When CdCl2-type CoCl2 (R-3m) is calculated with r2SCAN+rVV10, the atomic volume is 20 Å³ per atom. In experiments on CoCl2 (R-3m), the volume is 21.09 Å³/atom (diffraction).